Computed values

HSE06 gives 4H-niobium(IV) selenide [P$\bar{6}$m2, no. 187] a largest absolute integrated magnetization in any Nb atomic sphere of 0.60 Bohr magnetons. HSE06 gives Ba$_2$CuF$_6$ [I4/mmm, no. 139] a largest absolute integrated magnetization in any Cu atomic sphere of 0.81 Bohr magnetons. HSE06 gives Sr$_3$Co$_2$NbO$_9$ [C2, no. 5] a largest absolute integrated magnetization in any Co atomic sphere of 2.73 Bohr magnetons and a largest absolute integrated magnetization in any O atomic sphere of 0.22 Bohr magnetons. HSE06 predicts that MoSe2Cl12 [Fdd2] has a largest absolute integrated magnetization in any Mo atomic sphere of 1.35 Bohr magnetons. HSE06 gives In3UBr7 [P1] a largest absolute integrated magnetization in any U atomic sphere of 1.95 Bohr magnetons. HSE06 gives Al2TiI2Br6 [C2/m] a largest absolute integrated magnetization in any Ti atomic sphere of 1.62 Bohr magnetons. HSE06 predicts that TlPdH$_2$Cl$_8$ [P$\bar{1}$, no. 2] has a largest absolute integrated magnetization in any Pd atomic sphere of 0.57 Bohr magnetons and a largest absolute integrated magnetization in any Cl atomic sphere of 0.14 Bohr magnetons. HSE06 predicts that CaMgNiF6 [P-31c] has a largest absolute integrated magnetization in any Ni atomic sphere of 1.76 Bohr magnetons. HSE06 gives CoNb2O6 [P42/mnm] a largest absolute integrated magnetization in any Co atomic sphere of 2.63 Bohr magnetons. HSE06 gives RbCoSbCl$_6$ [P312, no. 149] a largest absolute integrated magnetization in any Co atomic sphere of 2.70 Bohr magnetons. HSE06 predicts that SrCuNiF$_6$ [C2, no. 5] has a largest absolute integrated magnetization in any Ni atomic sphere of 1.75 Bohr magnetons and a largest absolute integrated magnetization in any Cu atomic sphere of 0.83 Bohr magnetons. HSE06 predicts that RbAgAuBr6 [P1] has a largest absolute integrated magnetization in any Ag atomic sphere of 0.30 Bohr magnetons and a largest absolute integrated magnetization in any Br atomic sphere of 0.18 Bohr magnetons. HSE06 predicts that Sr$_2$Cu$_3$O$_2$Se$_2$ [I4/mmm, no. 139] has a largest absolute integrated magnetization in any Cu atomic sphere of 0.67 Bohr magnetons. Experiment gives Sr2Cu3O2Se2 (I4/mmm) an ordered moment of 0.39 μB (for Cu, 1.7 K, powder neutron diffraction). HSE06 predicts that KTl$_2$F$_8$ [C2/m, no. 12] has a largest absolute integrated magnetization in any F atomic sphere of 0.48 Bohr magnetons. HSE06 predicts that Mn2IBr3 [P-3m1] has a largest absolute integrated magnetization in any Mn atomic sphere of 4.58 Bohr magnetons. HSE06 gives Sn2MoO6 [P321] a largest absolute integrated magnetization in any Mo atomic sphere of 1.10 Bohr magnetons. HSE06 gives BiMnFeAmO$_6$ [P2$_1$, no. 4] a largest absolute integrated magnetization in any Am atomic sphere of 5.42 Bohr magnetons, a largest absolute integrated magnetization in any Fe atomic sphere of 3.35 Bohr magnetons and a largest absolute integrated magnetization in any Mn atomic sphere of 2.75 Bohr magnetons. HSE06 predicts that La4Cu2ZnMoO12 [C2/m] has a largest absolute integrated magnetization in any Cu atomic sphere of 0.67 Bohr magnetons. HSE06 predicts that NbMoS$_4$ [Pm, no. 6] has a largest absolute integrated magnetization in any Mo atomic sphere of 0.36 Bohr magnetons. HSE06 gives NaMoH$_2$F$_8$ [Cccm, no. 66] a largest absolute integrated magnetization in any Mo atomic sphere of 0.52 Bohr magnetons. HSE06 predicts that RbF2 [I4/mmm] has a largest absolute integrated magnetization in any F atomic sphere of 0.48 Bohr magnetons. HSE06 predicts that AgMn$_2$I$_6$ [P$\bar{3}$1m, no. 162] has a largest absolute integrated magnetization in any Mn atomic sphere of 4.53 Bohr magnetons. HSE06 gives La$_2$NiAlO$_6$ [C2/m, no. 12] a largest absolute integrated magnetization in any Ni atomic sphere of 0.91 Bohr magnetons. HSE06 gives CaTi$_4$Te$_8$ [R$\bar{3}$m, no. 166] a largest absolute integrated magnetization in any Ti atomic sphere of 0.78 Bohr magnetons. HSE06 gives RbFeRu$_2$O$_8$ [C2/m, no. 12] a largest absolute integrated magnetization in any Fe atomic sphere of 3.92 Bohr magnetons, a largest absolute integrated magnetization in any Ru atomic sphere of 0.73 Bohr magnetons and a largest absolute integrated magnetization in any O atomic sphere of 0.19 Bohr magnetons. HSE06 gives CaMnMo$_2$O$_8$ [I$\bar{4}$m2, no. 119] a largest absolute integrated magnetization in any Mn atomic sphere of 4.37 Bohr magnetons. HSE06 gives Ba2HfIrO6 [R-3m] a largest absolute integrated magnetization in any Ir atomic sphere of 0.52 Bohr magnetons. HSE06 predicts that NaFeCmWO$_6$ [P2$_1$, no. 4] has a largest absolute local magnetic moment on Cm (within atomic spheres) of 6.41 Bohr magnetons and a largest absolute integrated magnetization in any Fe atomic sphere of 3.44 Bohr magnetons. HSE06 gives CaZnV$_2$O$_6$ [P$\bar{1}$, no. 2] a largest absolute integrated magnetization in any V atomic sphere of 0.74 Bohr magnetons. HSE06 predicts that Ba$_2$NbVO$_6$ [I4/mmm, no. 139] has a largest absolute integrated magnetization in any V atomic sphere of 1.51 Bohr magnetons. HSE06 predicts that Rb$_3$SrMn$_2$F$_9$ [P$\bar{3}$m1, no. 164] has a largest absolute integrated magnetization in any Mn atomic sphere of 4.25 Bohr magnetons. HSE06 predicts that BiCoF$_6$ [P$\bar{1}$, no. 2] has a largest absolute integrated magnetization in any Co atomic sphere of 3.22 Bohr magnetons.